Simulation summary

At the HSE06+D3(BJ) level, monoclinic C<sub>28</sub>H<sub>18</sub>N<sub>2</sub>O<sub>2</sub> (No. 14) shows a calculated energy band gap of 1.14 eV. In the lab, C28H18N2O2 (P21/c) shows an optical gap of 1.7 eV (film, UV-vis absorption edge).
At the PBEsol level, tetragonal tin(IV) oxide (No. 87) shows a calculated energy band gap of 1.87 eV. In experiments on SnO2 (P42/mnm), the band gap is 3.7 eV (n-type).
According to TPSSh, monoclinic indium pyrosilicate (No. 11) ([100] axis strained uniaxially by +1.5%) has a calculated energy band gap of 3.49 eV.
According to rSCAN, hexagonal GaNiMo<sub>4</sub>C<sub>2</sub> (No. 187) (using the V<sub>4</sub>NiGaC<sub>2</sub> cell parameters) has a calculated energy band gap of 0.00 eV.
At the HSEsol level, Cd2RhAl3 (R-3m) (at 10 GPa) shows a calculated energy band gap of 0.00 eV.
According to rVV10, tetragonal Al<sub>4</sub>NiCoAg<sub>2</sub> (No. 99) (using the Ru<sub>2</sub>CoNiAl<sub>4</sub> cell parameters) has a calculated energy band gap of 0.00 eV.
According to LDA, monoclinic Mo<sub>2</sub>TiHfN<sub>2</sub> (No. 6) has a calculated energy band gap of 0.00 eV.
According to HSE06, AuCu3-type Al<sub>3</sub>Pu (+4.5% biaxial strain parallel to (001)) has a calculated energy band gap of 0.00 eV.
According to r2SCANh, monoclinic AuAg<sub>2</sub>RbS<sub>2</sub> (No. 12) (C2/m-ordered, unlike-pair fraction 67%) has a calculated energy band gap of 2.72 eV.
According to HSE12, ZrSn2PtSe8 (P2/m) (at 3 GPa) has a calculated energy band gap of 0.79 eV.
At the PBEsol level, body-centered cubic elemental lithium shows a calculated energy band gap of 0.00 eV. Experiment gives Li (Im-3m) a band gap of 0 eV (bcc, a metal, no gap).
According to r2SCAN+rVV10, monoclinic CrScNa<sub>2</sub>O<sub>4</sub> (No. 10) has a calculated energy band gap of 2.36 eV.
At the r2SCAN-L level, tetragonal Ir<sub>6</sub>AgNi (No. 123) (using the PtAgIr<sub>6</sub> cell parameters) shows a calculated energy band gap of 0.00 eV.
According to TASK, monoclinic NbZnAgO<sub>4</sub> (No. 5) (ordered variant in C2) has a calculated energy band gap of 1.93 eV.
At the HSE06 level, orthorhombic SnPd<sub>5</sub> (No. 59) (using the Pd<sub>5</sub>Al cell parameters) shows a calculated energy band gap of 0.00 eV.
According to BLYP, V6TeSe (P3) has a calculated energy band gap of 0.00 eV.
At the GLLB-SC level, Li9BiSb2 (Immm) (-0.75% biaxial strain in the (001) plane) shows a calculated energy band gap of 1.40 eV.
At the HSE06 level, orthorhombic zinc silicon diphosphide (No. 33) (+1.5% strain along the [100] axis, no transverse cell relaxation) shows a calculated energy band gap of 2.31 eV. As measured, unstrained ZnSiP2 (I-42d) has a band gap of 2.07 eV (experimental pseudodirect gap quoted from Landolt-Börnstein).
According to WC, A15 V3Sb (Pm-3n) has a calculated energy band gap of 0.00 eV. Experiment gives it a band gap of 0 eV (A15, a metal, no gap).
At the HSE06 level, trigonal MoNb<sub>4</sub>Si<sub>3</sub>C<sub>8</sub> (No. 156) (+1.6% (0001) biaxial strain, out-of-plane dimension fixed) shows a calculated energy band gap of 0.00 eV.
According to rVV10, C5H5ClIAs (P2_1/m) has a calculated energy band gap of 2.31 eV.
According to WC, MnCoCdSi (P4mm) (+3.6% biaxial strain in the (100) plane) has a calculated energy band gap of 0.00 eV.
According to HSE12s, Fe2CoMn3 (P2/m) (at 12 GPa) has a calculated energy band gap of 0.00 eV.
At the PBEsol+D3(BJ) level, triclinic InSeCl<sub>7</sub> (No. 1) (at p = 3 GPa) shows a calculated energy band gap of 2.96 eV.
At the PBE0 level, tetragonal carbon dioxide (No. 136) (at p = 4 GPa) shows a calculated energy band gap of 9.68 eV.
At the LDA level, beta-quartz silicon(IV) oxide shows a calculated energy band gap of 5.44 eV. Measurements on SiO2 (quartz, P3121) find a band gap of 9.0 eV (approximate).
At the r2SCAN level, trigonal Al<sub>3</sub>Ga<sub>3</sub>In<sub>2</sub>As<sub>8</sub> (No. 156) (-2.4% (10-10) biaxial strain, out-of-plane dimension fixed) shows a calculated energy band gap of 0.77 eV.
At the HSE06+D3 level, InGa2TeSe2 (P3m1) (at 2 GPa) shows a calculated energy band gap of 0.93 eV.
At the r2SCAN level, tetragonal NaRb<sub>3</sub>S<sub>2</sub> (No. 115) (using the Cs<sub>3</sub>NaS<sub>2</sub> cell parameters) shows a calculated energy band gap of 1.98 eV.
According to HSE06, orthorhombic AlCsTe<sub>2</sub> (No. 71) (at p = 4 GPa) has a calculated energy band gap of 1.95 eV.
According to SCAN+rVV10, tetragonal Ga<sub>4</sub>AlLi<sub>3</sub>La<sub>2</sub> (No. 115) has a calculated energy band gap of 0.00 eV.
At the r2SCAN level, Ba2SrRuO6 (R-3) shows a calculated energy band gap of 0.00 eV.